DFT results

- In3PSb2 (P3m1): WC mean density of states in a window of roughly ±0.4 eV centred on EF 0.067 states/eV per atom
- tetragonal TiSiGe2 (P-4m2, tetragonal), SL with (m, n) = (1, 1): PBE mean density of states in a window of roughly ±0.4 eV centred on EF 0.615 states/eV per atom
- AlAg (Pbcm), 2 + 2 superlattice: WC mean density of states in a window of roughly ±0.4 eV centred on EF 0.255 states/eV per atom
- trigonal WZrSSe3 (P3m1, trigonal), SL with (m, n) = (4, 4): rVV10 mean density of states in a window of roughly ±0.4 eV centred on EF 0.217 states/eV per atom
- rock salt CrN: PBEsol (remark: not the ground state) mean density of states in a window of roughly ±0.4 eV centred on EF 1.019 states/eV per atom, degree of spin polarisation around EF 48.32 %, max. atomic spin moment ms 1.584 Bohr magnetons [measured: ordered moment = 2.4 μB (for Cr, in the orthorhombic phase below the Néel point, by neutron diffraction)]
- orthorhombic FeB (Cmcm, orthorhombic): PBE mean density of states in a window of roughly ±0.4 eV centred on EF 0.747 states/eV per atom, degree of spin polarisation around EF -45.44 %, max. atomic spin moment ms 1.385 Bohr magnetons [measured: FeB (Pnma): ordered moment = 1.1 μB (for Fe, 4 K, magnetisation)]
- orthorhombic Fe2Ru (Fmmm, orthorhombic): PW91 mean density of states in a window of roughly ±0.4 eV centred on EF 1.113 states/eV per atom, degree of spin polarisation around EF 8.33 %, max. atomic spin moment ms 2.564 Bohr magnetons
- hexagonal AgCd (P-6m2, hexagonal), SL with (m, n) = (1, 1): PBE mean density of states in a window of roughly ±0.4 eV centred on EF 0.325 states/eV per atom, direction-averaged Drude plasma frequency 8.730 eV, in-plane Drude plasma frequency 8.787 eV, ωp ∥ c 8.614 eV, ρλ along the c-axis 9.761 10⁻¹⁶ Ω m²